DFT results

Experimentally, Sn (I41/amd) has a volume of 27.06 Å³/atom (298 K, diffraction). At the PBEsol level, fcc Sn shows a volume per atom of 26.4 Å3/atom.
According to MACE-MPA-0 (machine-learned potential), SnAlAg6 (Pmm2) has a Hill shear modulus of 20.58 GPa, a polycrystalline Young's modulus (Hill) of 56.54 GPa, a ν_VRH of 0.373, a vL (polycrystal) of 3.367 km s⁻¹, a polycrystalline shear wave velocity of 1.513 km s⁻¹ and a θD from the mean sound velocity of 192.8 K.